Simulation summary

According to optB88-vdW, hexagonal ScV₂N₂Br (P6̄m2) has a density of states within about 0.2 eV of the Fermi level of 0.761 states/eV per atom.

At the PBE level, tetragonal intermetallic Ti₄IrAg₃ (P4/mmm) (in the Ti₄IrCu₃ lattice) shows a density of states within about 0.2 eV of the Fermi level of 1.138 states/eV per atom.

According to PBE, tetragonal PFeO₃ (P4mm) (under an applied pressure of 5 GPa) has a density of states within about 0.2 eV of the Fermi level of 0.319 states/eV per atom, a spin polarisation near the Fermi level of -19.08 % and a largest spin moment on one atom of 3.765 μB.

According to PBEsol, gamma′-NbCo₃ has a density of states within about 0.2 eV of the Fermi level of 0.986 states/eV per atom, a mean Fermi velocity of 2.639 10⁵ m/s, a shear modulus (Hill average) of 148.3 GPa, a Young's modulus (Hill average) of 374.4 GPa, an elastic constant C11 of 408.8 GPa and an elastic constant C12 of 189.7 GPa.

At the PBEsol level, PbSiGe6 (Amm2) (remark: doubtful: the k-mesh, or the interpolation on it, may be too coarse) shows a density of states within about 0.2 eV of the Fermi level of 0.070 states/eV per atom.

According to MS2, ZrNbCN (R3m) (+1% biaxial strain in the (0001) plane) has a density of states within about 0.2 eV of the Fermi level of 0.330 states/eV per atom and a mean Fermi velocity of 6.791 10⁵ m/s.

At the PBEsol level, calcite-type iron carbonate (+1.6% (0001) biaxial strain) shows a density of states within about 0.2 eV of the Fermi level of 0.927 states/eV per atom, a spin polarisation near the Fermi level of -100 %, a largest spin moment on one atom of 3.410 μB, an energy relative to the unstrained cell of 3.418 meV/atom and a mean in-plane stress, positive in tension of 3.814 GPa. Measurements on unstrained FeCO3 (calcite type, R-3c) find an ordered moment of 5 μB (for Fe, neutron diffraction).

At the LDA level, tetragonal intermetallic AgIn (P4/mmm) (+3% biaxial strain in (110), no Poisson relaxation) shows a density of states within about 0.2 eV of the Fermi level of 0.338 states/eV per atom, a mean Fermi velocity of 12.48 10⁵ m/s, an energy relative to the unstrained cell of 18.22 meV/atom and a mean in-plane stress, positive in tension of 4.602 GPa.

At the PBE level, monoclinic CoIrNi₂Si₄ (cobalt iridium nickel silicide) (Pm) shows a density of states within about 0.2 eV of the Fermi level of 0.368 states/eV per atom.

At the PBEsol level, AlMoCo6 (P-6m2) shows a density of states within about 0.2 eV of the Fermi level of 1.262 states/eV per atom, a spin polarisation near the Fermi level of -47.99 % and a largest spin moment on one atom of 0.929 μB.

According to SCAN, nickel has a density of states within about 0.2 eV of the Fermi level of 1.181 states/eV per atom, a mean Fermi velocity of 3.640 10⁵ m/s, a spin polarisation near the Fermi level of -76.26 % and a largest spin moment on one atom of 0.762 μB. Measurements on Ni (Fm-3m) find an ordered moment of 0.6 μB (for Ni, reduced to saturation at 0 K).

At the SCAN level, PtPd3SiGe3 (Pm) shows a density of states within about 0.2 eV of the Fermi level of 0.279 states/eV per atom.